CaIrO3 (calcium iridate) in Cmcm by PBEsol+SOC -> calculated bandgap 0.00 eV [lab value: band gap 0.34 eV (post-perovskite, resistivity)]